DFT results

Calculations on Ca2TaTiO6 in #146 with MACE-MPA-0 (machine-learned potential) yield a heat of formation of -3.18 eV per atom.
With HSE06+D3, we obtain for C8H10INO in #2 a volume per atom of 10.5 Å^3/atom.
With DFT (PBEsol), we obtain for ordered SnSe0.25S0.75 in #6 (biaxially strained by -3.6% in the (010) plane) an energy relative to the unstrained structure of 14.99 meV atom⁻¹ and an average in-plane stress (tensile positive) of -2.969 GPa.
With PBEsol+SOC, we obtain for AcCuF6 in #166 (remark: not the ground state) a computed band gap of 0.61 eV.
With PET-OMat-S+D3(BJ) (machine-learned potential), we obtain for ordered Sn0.375Ge0.3125Si0.3125 in #156 (biaxially strained by +2% in the (0001) plane) a volume per atom of 27.4 Å^3/atom.
With GFN1-xTB (tight binding), we obtain for TaPt7 in I4/mmm a C44 of 20.34 GPa, a Poisson's ratio (Voigt–Reuss–Hill average) of 0.434, a speed of sound (longitudinal, polycrystalline) of 3.512 km s⁻¹, an aggregate shear-wave velocity VS of 1.200 km s⁻¹ and a ΘD (elastic) of 159.1 K.
With HSE06+D3(BJ), we obtain for TiTa2VS8 in #10 a density of states within about 0.4 eV of the Fermi energy of 0.192 states/eV per atom, an electron spin polarization in an energy window around EF of -0.49 % and a largest atomic spin magnetic moment of 1.701 μB.
Calculations on Cu2CdSiTe4 in Ama2 with HSE06 hybrid DFT yield a heat of formation of -0.28 eV per atom.
Calculations on Ga2Al2B3As7 in #160 with DFT (PBEsol) yield a volume per atom of 18.7 Å^3/atom.
With r2SCAN meta-GGA, we obtain for In2BP2As in Cm a heat of formation of -0.13 eV per atom.
Calculations on body-centered cubic Li with WC yield a density of states within about 0.2 eV of the Fermi energy of 0.482 states/eV per atom, a mean Fermi speed of 8.416 10⁵ m/s, a polycrystalline shear modulus in the Voigt-Reuss-Hill approximation of 4.30 GPa, an E_Hill of 11.65 GPa, a C11 of 14.43 GPa and a C12 of 12.87 GPa. Experimentally, it has a shear modulus of 4 GPa (298 K, Hill average of elastic constants measured by nanoindentation), a Young's modulus of 10.7 GPa (298 K, Hill average of elastic constants measured by nanoindentation), a C11 of 13.5 GPa (cubic, single crystal, 298 K, adiabatic) and a C12 of 11.4 GPa (bcc, 298 K).
With DFT (PBEsol), we obtain for 2H-SrNiO3 (external pressure of 6 GPa) a computed minimum direct energy gap of 1.177 eV.
Calculations on chalcopyrite CuAlS2 (biaxially strained by -1% in the (110) plane) with GLLB-SC yield a computed band gap of 3.85 eV. As measured, unstrained CuAlS2 (I-42d) has a band gap of 3.49 eV (300 K, optical).
With DFT (PBEsol), we obtain for Nb2MoNi in #225 a density of states within about 0.2 eV of the Fermi energy of 1.169 states/eV per atom, a mean Fermi speed of 3.322 10⁵ m/s, a polycrystalline shear modulus in the Voigt-Reuss-Hill approximation of 61.30 GPa, an E_Hill of 168.0 GPa, a C11 of 269.9 GPa and a C12 of 189.0 GPa.
With DFT (PBEsol), we obtain for Ti2VRuN4 in #187 a volume per atom of 9.2 Å^3/atom.
Calculations on TiAlTa2O8 in #82 (at the lattice parameters of YAlTa2O8) with r2SCAN meta-GGA yield a largest atomic spin magnetic moment of 0.846 μB.